formula, symmetry, system, theory, result, experiment
orthorhombic ZnAlSbTe, #31, -, r2SCAN+rVV10, density 4.95 g/cm³; energy relative to competing phases 9 meV atom⁻¹; E_coh per atom 3.06 eV/atom, -
cubic Nb (niobium metal), #229, -, r2SCAN+rVV10, calculated E_g 0.00 eV, "band gap = 0 eV (a metal, no gap)"
tetragonal HgBeSe2, #122, -, DFT (r2SCAN), density 6.82 g/cm³; energy relative to competing phases 30 meV atom⁻¹; E_coh per atom 2.90 eV/atom, -
monoclinic Zn12Mo11TeO48, #5, -, r2SCANh, enthalpy of formation -1.91 eV/atom, -
rhombohedral Lu2CSe, #166, -, DFT (r2SCAN), cell volume per atom 18.5 Å³ per atom, -
(1 5 0)-oriented orthorhombic TaMoB surface, #63, -, DFT (r2SCAN), surface formation energy 3.36 J m-2, -
orthorhombic Rh16W7PO48, #69, nonmagnetic calculation, DFT (r2SCAN), enthalpy of formation -1.50 eV/atom, -
(2 2 -1)-oriented monoclinic HgZn2Te3 surface, #9, -, DFT (r2SCAN), surface formation energy 0.33 J m-2, -
InAl3N4, Cm, (31-3) surface, DFT (r2SCAN), surface formation energy 1.99 J m-2, -
rhombohedral Th3N4 (thorium(IV) nitride), #166, -, hybrid DFT (HSE06), calculated direct band gap 2.86 eV; calculated band gap with SOC 2.28 eV, band gap = 1.7 eV
tetragonal CoNiSi4, #123, F at an interstitial site, DFT (r2SCAN), relaxation volume of one F interstitial 14.6 Å3; difference in total cell magnetic moment (with minus without one interstitial F atom) 0.00 μB, -
orthorhombic Ag2CdSiSeS3, #31, -, DFT (r2SCAN), enthalpy of formation -0.54 eV/atom, -
(11-20)-oriented hexagonal WRu5 surface, #189, -, DFT (r2SCAN), surface formation energy 3.01 J m-2, -
tetragonal ordered HgTe0.5S0.5, #122, -, r2SCAN+rVV10, incompressibility 51 GPa, -
Y2ScN3, P-3m1, -, DFT (r2SCAN), enthalpy of formation -1.98 eV/atom, -
Ruddlesden-Popper Ba2ZrO4, #139, -, DFT (r2SCAN), enthalpy of formation -3.38 eV/atom, -